How well do first-principles methods describe Ba2AlH7 (C2/c)?

Volume
- measured: 14.09 Å³/atom (diffraction)
- calculated, r2SCAN+rVV10: 13.81 Å³/atom
- calculated, r²SCAN: 14.07 Å³/atom